Calculated properties

D022 tantalum trialuminide was studied in SevenNet-l3i5 (machine-learned potential), where its volume per atom equals 16.0 Å³ per atom. In experiments on it, the volume is 15.75 Å³/atom (293 K, diffraction).
TiAg3 (space group I4/mmm, tetragonal) was studied in DFT (PBE), where its volume per atom equals 17.4 Å³ per atom.
Within PBE+D3(BJ), antifluorite dipotassium telluride is found to have a volume per atom of 43.4 Å³ per atom. When it is measured, the volume is 46.50 Å³/atom (diffraction).
LaRuSi (space group P4/nmm, tetragonal) was studied in DFT (PBEsol), where its volume per atom equals 20.8 Å³ per atom. Experiment gives it a volume of 20.92 Å³/atom (diffraction).
C15 HfMo2 was studied in PET-OMAD-S (machine-learned potential), where its volume per atom equals 17.5 Å³ per atom. In the lab, HfMo2 (Fd-3m) shows a volume of 18.13 Å³/atom (diffraction).
Within r2SCAN meta-GGA, hcp rhenium (under biaxial strain of -2.4% in the (0001) plane) is found to have a volume per atom of 14.2 Å³ per atom. Experimentally, unstrained Re (P63/mmc) has a volume of 14.71 Å³/atom (diffraction).
Within DFT (PBE), Nb2AlC MAX phase (space group P63/mmc) (+3.6% uniaxial strain along [0001]) is found to have a volume per atom of 14.9 Å³ per atom.
Within r2SCAN meta-GGA, AgAl (space group P3m1) is found to have a volume per atom of 16.6 Å³ per atom. In the lab, AgAl (R-3m) shows a volume of 17.18 Å³/atom (diffraction).
InGa2AlAs4 (space group I-42m, tetragonal) was studied in DFT-LDA, where its volume per atom equals 23.3 Å³ per atom.
ScPt (space group R-3m) was studied in DFT (PBEsol), where its volume per atom equals 17.3 Å³ per atom. Experimentally, ScPt (Pm-3m) has a volume of 17.45 Å³/atom (diffraction).
wurtzite boron monophosphide (under biaxial strain of -1% in the (0001) plane) was studied in PET-OMAD-S (machine-learned potential), where its volume per atom equals 11.4 Å³ per atom. In experiments on unstrained BP (F-43m), the volume is 11.68 Å³/atom (diffraction).
CaAuSb (space group F-43m, cubic) was studied in r2SCAN+D3(BJ), where its volume per atom equals 25.4 Å³ per atom. As measured, CaAuSb (P63/mmc) has a volume of 23.85 Å³/atom (diffraction).
elemental rhodium was studied in DFT (PBE), where its volume per atom equals 14.0 Å³ per atom. In the lab, it shows a volume of 13.75 Å³/atom (diffraction).
CaRh2P2 (space group I4/mmm) was studied in DFT (PBEsol), where its volume per atom equals 15.3 Å³ per atom.
cadmium(II) telluride was studied in DFT (PBE), where its volume per atom equals 35.9 Å³ per atom. Experiment gives CdTe (F-43m) a volume of 34.01 Å³/atom (diffraction).
NbW2 (space group I4/mmm) was studied in DFT (PBEsol), where its volume per atom equals 16.2 Å³ per atom.
Within DFT (PBEsol), anatase-type ZrO2 (space group I41/amd) is found to have a volume per atom of 14.2 Å³ per atom. Experiment gives ZrO2 (P21/c) a volume of 11.73 Å³/atom (298 K, diffraction).
Within PET-MAD-S 1.6+D3(BJ) (machine-learned potential), zinc monoxide (at 7.5 GPa) is found to have a volume per atom of 11.2 Å³ per atom. As measured, ZnO (P63mc) at ambient pressure has a volume of 11.90 Å³/atom (293 K, diffraction).
Within DFT (PBE), NbVCN (space group P3m1, trigonal) is found to have a volume per atom of 10.2 Å³ per atom.
Within r2SCAN meta-GGA, epsilon-Ti2N (space group P42/mnm) is found to have a volume per atom of 12.3 Å³ per atom. In experiments on it, the volume is 12.37 Å³/atom (diffraction).
Within DFT-LDA, anatase TiO2 (space group I41/amd) is found to have a volume per atom of 11.1 Å³ per atom. As measured, TiO2 (I41/amd) has a volume of 11.37 Å³/atom (298 K, diffraction).
tetragonal BaO2 (space group I4/mmm) was studied in vdW-DF2, where its volume per atom equals 18.3 Å³ per atom. As measured, BaO2 (I4/mmm) has a volume of 16.33 Å³/atom (diffraction).
Within PBE+D3(BJ), SiSn (space group P-6m2, hexagonal) is found to have a volume per atom of 27.3 Å³ per atom.
purple plague (gold dialuminide) (at 2.5 GPa) was studied in EAM (force field), where its volume per atom equals 19.2 Å³ per atom. Experiment gives AuAl2 (Fm-3m) at ambient pressure a volume of 18.00 Å³/atom (diffraction).